DFT results

| Crystal | Symmetry | Case | Functional | Calculated smallest direct gap [eV] | experiment |
|---|---|---|---|---|---|
| NaInS2 | R-3m | - | HSE06@PBE | 3.009 | - |
| TiO2(B) | C2/m | - | GFN1-xTB (tight binding) | 2.124 | TiO2 (anatase, I41/amd): smallest direct gap 3.5 eV |
| Pb2SSe | Pmmn | at 1.5 GPa | HSE06 | 0.774 | PbS0.5Se0.5 (alloy, Fm-3m) at ambient pressure: band gap 0.33 eV (300 K) |
| LiNO2 | Imm2 | - | GW (G0W0 from PBE) | 5.691 | - |
| BiNaRb2Cl6 | P4/mmm | under biaxial strain of +2% in the (001) plane | AM05 | 1.519 | - |
| ordered In0.5Al0.5S0.75Se0.25 | Pm | under biaxial strain of +1.5% in the (010) plane | HSE06@PBE | 2.717 | - |
| Mo2WS4TeSe | - | atomically thin sheet, biaxial strain ε∥ = +1.5% | PBE0@PBE | 2.708 | - |
| 2H-SnS2 | - | - | HSE06 | 2.397 | smallest direct gap 2.88 eV (optical measurement) |